Simulation summary

TiSeS (space group P-3m1), neutral Ti vacancy (next to 6 Se), 24-atom cell, from the pure elements by PBE+D3(BJ) → defect formation energy 5.78 eV
GeO8Si2Sn (space group P-1) by TASK → mean electron mass 0.39 electron masses
Pt2Si (space group Pnma), (010) surface, 3.6 Å film by PBEsol → work function 5.23 eV [measured: Pt2Si (I4/mmm): work function = 5.6 eV]
MoSi6W2 (space group C2/m), neutral Vac_Si (next to 2 Mo, 5 Si and 3 W), vs. pure elements, 27 atoms/cell by r2SCAN → defect formation energy 2.86 eV
ordered Sn0.75Ge0.25O2 (space group P2), Ti_Sn (site 2 of 3), site fraction 1/6 by PBEsol → substitution energy -4.24 eV
wurtzite MgTe (space group P63mc), neutral Te vacancy, 36-atom cell by r2SCAN → mean outward shift of the defect site's first shell of neighbours -0.351 Å, largest shift of a host atom 0.467 Å
Co2B (space group I4/mcm), (101) surface, 4.8 Å film by SevenNet-l3i5 (machine-learned potential) → surface energy 2.56 J/m²
CGe2Si (space group P-4m2), neutral Vac_Ge, vs. pure elements, 32 atoms/cell by TPSS (remark: doubtful: it includes the strain energy of another functional's geometry) → defect formation energy 1.31 eV
GeSi3 (space group Pmn21) by LDA → calculated band gap 0.49 eV
W2MoS5Se (space group Cm), sheet, 1 layer by PBE+D3(BJ) (remark: doubtful) → ionization potential 5.79 eV
HfSe2Te2Zr (space group P3m1), neutral Li_i, vs. pure elements, 24 atoms/cell by PBE+D3(BJ) → defect formation energy -1.62 eV
Ge2SiTe2Zn (space group R3m) by PBE+D3(BJ) → lattice constant a 4.056 Å, lattice constant c 32.94 Å
ordered PbS0.5Se0.5 (space group R-3m), P_S, doped with 25% phosphorus by PBEsol → lattice constant a 4.214 Å, lattice constant c 20.73 Å, mean distance from the doped site to its 6 nearest neighbours 2.907 Å, change in volume per atom -1.481 %
In3GaN4 (space group Cm), (010) surface, 5.2 Å film by HSEsol → calculated band gap 1.42 eV
zincblende AlP (space group F-43m), neutral Vac_Al, 32-atom host supercell, P-rich regime by vdW-DF-cx (remark: doubtful: it includes the strain energy of another functional's geometry) → defect formation energy 3.82 eV
GeHfNiSi(010) (space group P2_1/m), d_slab = 3.7 Å by PBE (remark: doubtful: it includes the strain energy of another functional's geometry) → surface energy 1.49 J/m²
Nb2Se3(010) (space group P2_1/m), d_slab = 6.9 Å by r2SCAN → density of states within about 0.2 eV of the Fermi level 0.390 states/eV per atom
Ge2PbSn3(010) (space group Imm2), d_slab = 20.1 Å by PBEsol → mean distance to the nearest neighbour 2.706 Å, distance between the film's outermost nuclei 18.80 Å, shortest distance between two atoms 2.654 Å
AgCa (space group P4/mmm) by PBE → resistivity times mean free path, ρλ (along c) 9.416 10⁻¹⁶ Ω m²
MoO9W2 (space group P-3m1) by PBEsol → energy of formation -2.11 eV per atom
Al3CoNiPt(110) (space group P4mm), d_slab = 4.1 Å by PBE → work function 4.81 eV
Mo2P4TaW (space group Amm2), neutral Vac_Mo (site 1 of 2), vs. pure elements, 24 atoms/cell by PBEsol → defect formation energy 2.24 eV
ordered AlSe0.5S0.5 (space group R3m), sheet, 1-layer slab by r2SCAN+D3(BJ) (remark: doubtful: it includes the strain energy of another functional's geometry) → energy of formation -0.88 eV per atom
orthorhombic GeS (space group Pnma), sheet, 1 layer by rev-vdW-DF2 → ionization potential 5.13 eV [measured: GeS (orthorhombic (GeS-type, Pnma)): ionisation energy = 5.7 eV (photoemission)]